With mBEEF, we obtain for IrRh3Cu3 (P63/m, hexagonal) a DOS within ~0.4 eV of EF of 0.974 states/eV per atom.

Calculations on the CdHg2S2Se(010) surface (Cmc21, orthorhombic) (10.9 Å thick layer) with HSE06 hybrid DFT yield a surface energy of 0.21 J/m2.

Calculations on Ba3SrPd2Au (R3m, rhombohedral) with PET-OMAD-S (machine-learned potential) yield a K0 of 31 GPa.

Calculations on N_O in SrLa2AlO (P2/m, monoclinic) (1 of 6 replaced) with SevenNet-l3i5 (machine-learned potential) yield a substitution energy E_sub of 2.99 eV.

With HSE06 hybrid DFT, we obtain for a (110)-cut slab of HfTa2Mn3 (t ≈ 9 Å, outermost Mn atoms replaced with Fe) a DOS within ~0.2 eV of EF of 0.267 states/eV per atom, a spin polarization near the Fermi level of -32.61 % and a max. atomic spin moment ms of 2.557 μ_B.

With revM11, we obtain for ZnAl2SnN4 (Pm, monoclinic) a calculated largest energy gap near the Fermi level of 7.761 eV and a calculated gap between the highest occupied and lowest unoccupied levels of 7.761 eV.

With HSE06 hybrid DFT, we obtain for Rh_Mg⁰ (site 2 of 2) in SrMg2Rh (R3m, rhombohedral) (32-atom supercell) a DOS within ~0.4 eV of EF of 0.445 states/eV per atom.

Calculations on the PtNi2(100) surface (C2/m, monoclinic) (3.9 Å thick layer) with r2SCAN meta-GGA yield a net magnetic moment μ of 0.88 μB/atom.

Calculations on a (010)-oriented surface of copper germanium sulphide (Cu2GeS3) (Imm2, orthorhombic) (11.0 Å thick layer) with GGA-PBEsol yield a calculated E_gap of 0.00 eV. Experiment gives bulk Cu2GeS3 (Cc) a band gap of 1.59 eV (exciton photoluminescence).

Calculations on Re_Si in cubic monocalcium silicate perovskite (1 of 8 replaced) with GGA-PBEsol yield a calculated gap between the highest occupied and lowest unoccupied levels of 1.082 eV.

Calculations on the CsAu2P(010) surface (Cmcm, orthorhombic) (7.2 Å thick layer) with r2SCAN meta-GGA yield an E_vac − E_CBM of 1.86 eV.

With HISS, we obtain for Ba4Ga8PSe15 (P2, monoclinic) a calculated gap between the highest occupied and lowest unoccupied levels of 1.413 eV and a max. atomic spin moment ms of 0.472 μ_B.

Calculations on Al_Pb in Pb2TiNbO6 (Fm-3m, cubic) (1 of 8 replaced) with HSE06 hybrid DFT yield a DOS within ~0.4 eV of EF of 0.180 states/eV per atom.

With WC, we obtain for TaV5 (P2/m, monoclinic) a DOS within ~0.4 eV of EF of 1.567 states/eV per atom.

Calculations on Ru3Pd2Ni3Ge8 (Pm, monoclinic) with r2SCAN meta-GGA yield a lattice parameter a of 5.669 Å, a lattice parameter b of 3.221 Å and a c-axis lattice parameter of 12.72 Å.

With DFT-LDA, we obtain for a 2D sheet of Ta2Te3 (P21/m, monoclinic) (2-layer stack) a DOS within ~0.2 eV of EF of 0.369 states/eV per atom.